DFT results

crystal & space group & case & method & remark & volume [Å³/atom] & experiment \\
\hline
V3Mo3Si2 & #155 & - & MACE-MPA-0 (machine-learned potential) & - & 13.9 & - \\
Sn3Ge2Si3 & #156 & under 0.5 GPa pressure & PET-OMat-S (machine-learned potential) & - & 26.5 & - \\
AsSI & P21/m & - & HSE06+D3 & - & 29.9 & - \\
BaPb2F6 & #71 & - & r2SCAN+rVV10 & - & 17.8 & - \\
CaMgF4 & #88 & - & SevenNet-0 (machine-learned potential) & - & 13.0 & - \\
SnSi5 & #119 & +3% [001] uniaxial strain & GFN1-xTB (tight binding) & - & 23.6 & - \\
NbWSSe3 & #156 & under 2 GPa pressure & optB88-vdW & - & 20.3 & - \\
ScAu2Sn & #123 & - & OFR2 & - & 19.2 & - \\
DyRuSi3 & #107 & - & DFT (PBEsol) & - & 16.6 & - \\
InGa3AsSb3 & #156 & - & PET-MAD-S 1.6 (machine-learned potential) & - & 28.9 & - \\
RuPb & #221 & - & DFT (PBEsol) & - & 17.9 & - \\
LiRhSe2 & #164 & - & PET-OMat-S (machine-learned potential) & - & 18.3 & - \\
CaMgZnAl & #216 & under 6 GPa pressure & hybrid DFT (HSE06) & - & 19.3 & - \\
ScPdGe & #189 & - & HSE03 & - & 17.1 & - \\
YZn2Al & #166 & - & DFT (PBEsol) & - & 18.9 & - \\
Co2RhNi3Mg6 & #71 & - & PET-MAD-S 1.6 (machine-learned potential) & - & 13.6 & - \\
Cd3ZnS3Te & #156 & (0001)-plane biaxial strain: -1.5% & DFT (r2SCAN) & - & 25.6 & - \\
cesium hexafluoronickelate(IV) & #225 & - & TPSS & - & 20.5 & - \\
InAlN2 & I-42d & -0.5% uniaxial strain along [001] & SevenNet-0 (machine-learned potential) & - & 13.1 & - \\
Sc2ZnO4 & #160 & - & DFT-LDA & - & 11.8 & - \\
Zn2STe & R3m & +1% biaxial strain in the (10-10) plane & PET-OMAD-S+D3(BJ) (machine-learned potential) & - & 22.9 & - \\
ZrAl3-type Pd3In & I4/mmm & +2% biaxial strain in the (100) plane & optB86b-vdW & - & 16.2 & - \\
Sc2Cd2C & R-3m & - & DFT (PBEsol) & - & 18.4 & - \\
Ba3Mg2As4 & #12 & - & GAM & - & 31.4 & - \\
HfZrMoRh & #99 & under 9 GPa pressure & DFT (PBEsol) & - & 16.6 & - \\
Sr2SBr2 & #166 & - & optB86b-vdW & - & 32.3 & - \\
calcium nitride & #164 & - & TPSSh & - & 17.4 & - \\
ScGaN2 & R-3m & +2% uniaxial strain along [0001] & DFT (r2SCAN) & - & 10.6 & - \\
In4BSb5 & #44 & - & DFT (r2SCAN) & - & 31.2 & - \\
Ta2Mo & #63 & - & DFT (PBEsol) & - & 16.8 & - \\
Li3RhO4 & #65 & - & vdW-DF2 & not the ground state & 9.7 & - \\
10H-SiC & P3m1 & at 4 GPa & HSEsol & - & 10.0 & SiC (P3m1) at ambient pressure: volume 10.34 Å³/atom (diffraction) \\